First-principles data

compound & symmetry & expt. & method & computed band gap [eV] \\
\hline
PbZrO4 & I41/a & - & an optimally tuned hybrid with spin-orbit coupling & 3.09 \\
Ca2Sb2O7 & Imma & band gap = 4.5 eV (orthorhombic, powder, UV-vis diffuse reflectance) & r²SCAN & 2.73 \\
OsSbS & P21/c & band gap = 1.2 eV (powder, 300 K, handbook value) & HSE06 & 1.93 \\
CsSbO2 & C2/c & - & G0W0 with spin-orbit coupling & 4.41 \\
Mn4SrO8 & C2/m & - & HSE06 & 2.60 \\
Bi3ScO6 & R-3 & - & GW (G₀W₀@r2SCAN) & 3.71 \\
SiAs & R3m & SiAs (C2/m): band gap = 1.45 eV (powder, diffuse reflectance) & r²SCAN & 0.95 \\
CrPtO4 & I41md & - & HSE06 & 0.00 \\
Mo3Zn2N & P4132 & - & r2SCANh & 0.00 \\
Ba5Sb3H & I4/mcm & - & r²SCAN & 1.03 \\
BiCoTi & F-43m & - & HSE06 & 1.15 \\
Al2CS & I-42d & - & DD-r2SCANH & 3.00 \\